Simulation summary

formula	space group	system	method	remark	highest-frequency Γ mode without LO–TO splitting [1/cm]	experiment
cubic Mn2CoGa	F-43m, No. 216	-	DFT-r2SCAN	doubtful: the run may have ended in a false, metastable or unconverged electronic or spin state; without LO-TO splitting	284	-
rhombohedral InGa4PSb4	R3m, No. 160	-	DFT-PBEsol	without LO-TO splitting	308	-
orthorhombic TiW3	Immm, No. 71	-	EAM (force field)	without LO-TO splitting	300	-
rhombohedral SrB2HfO6	R-3c, No. 167	cell parameters taken from BaB2HfO6	DFT-r2SCAN	without LO-TO splitting	1208	-
tetragonal YNbO4	I41/a, No. 88	+1.6% (001) biaxial strain	DFT-r2SCAN	without LO-TO splitting	789	unstrained YNbO4 (M fergusonite (monoclinic), C2/c): highest zone-centre phonon 832 cm⁻¹ (Raman-active modes only, Raman spectroscopy)
inverse Heusler Fe2CoSi	F-43m	+1.5% biaxial strain in the (001) plane, other dimensions held	DFT-HSE06	doubtful: the run may have ended in a false, metastable or unconverged electronic or spin state; without LO-TO splitting	328	-
solid hydrogen peroxide (HO)	-	+1.6% (110) biaxial strain	HSE06+D3	without LO-TO splitting	3439	-
tetragonal Ba2SrLa3Ca6	I4mm, No. 107	+1.5% (110) biaxial strain	DFT-PBEsol	without LO-TO splitting	153	-
K2NaIrH6	Fm-3m	-	DFT-r2SCAN	without LO-TO splitting	2039	-
monoclinic Sr2SnPbSi	Pm, No. 6	-	HSE12s	without LO-TO splitting	290	-
tetragonal ScNaTe2	P-421m, No. 113	-	DFT-HSE06	without LO-TO splitting	267	-
tetragonal Cu2MgSnS4	I-42m, No. 121	-	DFT-r2SCAN	without LO-TO splitting	367	-
In3AsSb2	P3m1	-	PET-MAD-S 1.6 (machine-learned potential)	without LO-TO splitting	207	-
kesterite Cu2ZnSnSe4	I-4, No. 82	+4.5% [110]/[001] shear strain	DFT-PBEsol	without LO-TO splitting	224	unstrained Cu2ZnSnSe4 (I-4): highest zone-centre phonon 236 cm⁻¹ (powder, Raman)
hexagonal Li5Pd	P-62m, No. 189	-	DFT-r2SCAN	without LO-TO splitting	429	-
rhombohedral CoI3	R-3, No. 148	-	DFT (LDA)	without LO-TO splitting	258	-
VRh2Cu	Ama2	-	PET-OMat-S (machine-learned potential)	without LO-TO splitting	255	-
tetragonal MgTi2W	P4/mmm, No. 123	-	HISS	without LO-TO splitting	315	-
chalcopyrite CuGaS2	-	-3% strain along the [110] axis, no transverse cell relaxation	DFT-r2SCAN	without LO-TO splitting	378	unstrained CuGaS2 (chalcopyrite, I-42d): highest zone-centre phonon 372 cm⁻¹ (Raman spectroscopy)
GaAl4N5	Imm2	-	PET-OMat-S+D3(BJ) (machine-learned potential)	without LO-TO splitting	786	-
tetragonal Ga4BiSb3	I4mm, No. 107	-	r²SCAN+D3(BJ)	doubtful: it relaxed to a cell whose proportions differ from the given one's by over 8%; without LO-TO splitting	213	-
rhombohedral Na3TaSSe3	R3m, No. 160	-	DFT-r2SCAN	without LO-TO splitting	423	-
Ba2SnO4	Fddd	-	rigid-ion Morse (force field)	without LO-TO splitting	758	-
orthorhombic Sc2Ni2Si	Immm, No. 71	-2.25% (001) biaxial strain	DFT-PBEsol	without LO-TO splitting	436	-